Calculated properties

Compound & Case & Method & Magnetization M [μB/atom] & observed \\
\hline
L21 MnFe$_2$Si & [111] axis strained uniaxially by +2% & DFT-PBE & 0.75 & unstrained MnFe2Si (Fm-3m): saturation moment per atom = 0.625 μB (isothermal magnetization at 100 K) \\